{"compound": "Sn4S7Te", "space_group": "Pm", "method": "rVV10", "formation energy [eV per atom]": -0.42}
{"compound": "Ag2TlAsS4", "space_group": "I222", "method": "MACE-MPA-0 (machine-learned potential)", "remark": "doubtful: it relaxed to a cell whose proportions differ from the given one's by over 8%", "formation energy [eV per atom]": -0.16}
{"compound": "Zr2CoGe2", "space_group": "C2/m", "method": "SevenNet-l3i5 (machine-learned potential)", "formation energy [eV per atom]": -0.77}
{"compound": "CdIn2SnAs4 (cadmium indium tin arsenide)", "space_group": "I-42m", "method": "r2SCAN meta-GGA", "formation energy [eV per atom]": -0.30}
{"compound": "Mo5S3Se7", "space_group": "Cm", "method": "HSE06+D3(BJ)", "remark": "doubtful: it includes the strain energy of another functional's geometry", "formation energy [eV per atom]": -0.83}
{"compound": "ScAlO3 perovskite", "space_group": "Pnma", "method": "DFT (PBEsol)", "formation energy [eV per atom]": -3.36}
{"compound": "Ag4CdGe2S7", "space_group": "Cc", "method": "HSE06 hybrid DFT", "formation energy [eV per atom]": -0.40}
{"compound": "Cd3HgGe2Te8", "space_group": "C2", "method": "HSE06 hybrid DFT", "formation energy [eV per atom]": -0.31}
{"compound": "intermetallic YbNi2Sn", "space_group": "Pm-3m", "method": "PET-OMat-S (machine-learned potential)", "formation energy [eV per atom]": -0.36}
{"compound": "BeAg2SnTe3S", "space_group": "P1", "method": "BEEF-vdW", "formation energy [eV per atom]": -0.24}
{"compound": "intermetallic V4CoNi4", "space_group": "I4/mmm", "method": "DFT (PBEsol)", "formation energy [eV per atom]": -0.14}
{"compound": "TaMo2S6", "space_group": "Cm", "method": "vdW-DF-cx", "remark": "doubtful: it includes the strain energy of another functional's geometry", "formation energy [eV per atom]": -1.20}
{"compound": "Sr2RuH6 (strontium ruthenium hydride)", "space_group": "Fm-3m", "method": "rMS-RPBEl", "formation energy [eV per atom]": -0.54}
{"compound": "InSnBi", "space_group": "I4mm", "method": "DFT (PBEsol)", "formation energy [eV per atom]": 0.03}
{"compound": "SrAuP", "space_group": "P-6m2", "method": "r2SCAN meta-GGA", "formation energy [eV per atom]": -1.05}
{"compound": "Zr6AlCrO2", "space_group": "Amm2", "method": "r2SCAN meta-GGA", "formation energy [eV per atom]": -1.23}
{"compound": "Ba2SrMnS6 (barium strontium manganese sulfide)", "space_group": "Fm-3m", "method": "DFT (PBEsol)", "formation energy [eV per atom]": -1.25}
{"compound": "RbLaTl2Br6 (rubidium lanthanum thallium bromide)", "space_group": "R3", "method": "HSE06 hybrid DFT", "formation energy [eV per atom]": -1.71}
{"compound": "Ag3O (silver oxide)", "space_group": "P-31m", "method": "r2SCAN+D4", "remark": "doubtful: it includes the strain energy of another functional's geometry", "formation energy [eV per atom]": -0.14}
{"compound": "Cs2SnCl2At2", "space_group": "I4/mmm", "method": "r2SCAN meta-GGA", "formation energy [eV per atom]": -1.60}
{"compound": "ZrOsAs", "space_group": "P-62m", "method": "r2SCAN+SOC", "remark": "doubtful: it includes the strain energy of another functional's geometry", "formation energy [eV per atom]": -0.71}
{"compound": "BaTlSb (barium thallium antimonide)", "space_group": "P63mc", "method": "HSE06 hybrid DFT", "formation energy [eV per atom]": -0.78}
{"compound": "Hf2Ta3V2C7 (hafnium tantalum vanadium carbide)", "space_group": "R3m", "method": "HSE06 hybrid DFT", "formation energy [eV per atom]": -0.76}
{"compound": "Ta5Te4", "space_group": "I4/m", "method": "MACE-MPA-0 (machine-learned potential)", "formation energy [eV per atom]": -0.18}
{"compound": "Cs2LiAgCl4 (cesium lithium silver chloride)", "space_group": "P4mm", "method": "HSE06 hybrid DFT", "formation energy [eV per atom]": -1.68}
{"compound": "La3Au2As4", "space_group": "C2/m", "method": "vdW-DF3-opt2", "remark": "doubtful: it includes the strain energy of another functional's geometry", "formation energy [eV per atom]": -1.03}
{"compound": "AgHg2AlTe4 (silver mercury aluminum telluride)", "space_group": "I-42m", "method": "DFT (PBEsol)", "formation energy [eV per atom]": -0.22}
{"compound": "chalcopyrite CdGeAs2", "space_group": "I-42d", "measured": "formation enthalpy = -64.8 kJ/mol", "method": "WC", "remark": "doubtful: it includes the strain energy of another functional's geometry", "formation energy [eV per atom]": -0.05}
{"compound": "intermetallic Pt2Al3", "space_group": "P-3m1", "measured": "formation enthalpy = -475 kJ/mol (quoted from the de Boer and Pretorius compilations)", "method": "r2SCAN+rVV10", "remark": "doubtful: it includes the strain energy of another functional's geometry", "formation energy [eV per atom]": -1.08}
{"compound": "Fe3Pt", "space_group": "P63/mmc", "method": "r2SCAN meta-GGA", "formation energy [eV per atom]": -0.14}
{"compound": "MgBePbGeP4", "space_group": "I-4", "method": "HSE06 hybrid DFT", "formation energy [eV per atom]": -0.22}
{"compound": "AlGaPSb", "space_group": "Pm", "method": "DFT (PBEsol)", "formation energy [eV per atom]": -0.23}